Computed values

Compound & Space group & Case & Method & Remark & Net moment [μB/atom] & observed \\
\hline
(10$\bar{1}$0) hexagonal Co-Pd compound Co$_{2}$Pd surface & No. 189 & 11.7-Å-thick slab & HSE06 hybrid DFT & doubtful: the cells may be in different spin or electronic states, so their differences needn't come from the stated change & 1.46 & - \\
VFe2Pd2Pt4 & Cm & - & BEEF-vdW & doubtful & 0.63 & - \\
lanthanum antimonide LaSb & - & (110)-cut slab, approx. thickness 15 Å, Gd instead of the outermost La & HSE03 & - & 1.53 & - \\
monoclinic manganese cobalt nickel selenide MnCoNiSe$_{3}$ & No. 11 & - & r2SCAN meta-GGA & doubtful & 0.74 & - \\
(101) tetragonal U$_{2}$SbN$_{2}$ surface & No. 139 & 3.6-Å-thick slab & DFT-LDA & - & 0.60 & - \\
(110) tetragonal Fe-Pt-Pd compound Fe$_{2}$PtPd surface & No. 123 & 5.7-Å-thick slab & HISS & doubtful: the run may have ended in a false, metastable or unconverged electronic or spin state & 1.90 & - \\
orthorhombic Ni-Pt-Pd-Tl compound NiPtPd$_{4}$Tl$_{2}$ & No. 65 & - & DFT (PBEsol) & - & 0.10 & - \\
Sc4Ru3Co & I4/mmm & (100) surface, 6.7 Å film & r2SCAN meta-GGA & - & 0.28 & - \\
hexagonal Ag$_{3}$Gd$_{3}$SiGe$_{2}$ & No. 174 & - & HSE06 hybrid DFT & - & 2.35 & - \\
monoclinic iron silicide Fe$_{13}$Si$_{2}$ & No. 12 & - & r2SCAN meta-GGA & - & 2.16 & - \\
(110) cubic Hf-Nb-Mn compound HfNbMn$_{2}$ surface & No. 225 & 6.5-Å-thick slab & mBEEF & - & 0.81 & - \\
(11$\bar{2}$0) rhombohedral Fe-Co compound FeCo$_{3}$ surface & No. 166 & 3.7-Å-thick slab & r2SCAN meta-GGA & - & 2.20 & - \\
(101) tetragonal Co$_{2}$Sr$_{3}$O$_{4}$Cl$_{2}$ surface & No. 139 & 7.6-Å-thick slab & HSE06 hybrid DFT & doubtful: the run may have ended in a false, metastable or unconverged electronic or spin state & 0.36 & - \\
(110) tetragonal Nb-V-Fe compound NbV$_{4}$Fe$_{5}$ surface & No. 123 & 7.9-Å-thick slab & r2SCAN meta-GGA & doubtful & 0.31 & - \\
ThCr2Si2-type TbFe2Ge2 & I4/mmm & - & HSE06 hybrid DFT & doubtful: the run may have ended in a false, metastable or unconverged electronic or spin state & 2.26 & saturation moment per atom = 1.7 μB (in a saturating field, along c, 2 K, SQUID magnetisation at 70 kOe) \\
YPdAs & - & (100) film, about 14 Å thick (on the ordered crystal's own axes), with Tb for the outermost Y & DFT (PBEsol) & - & 0.48 & - \\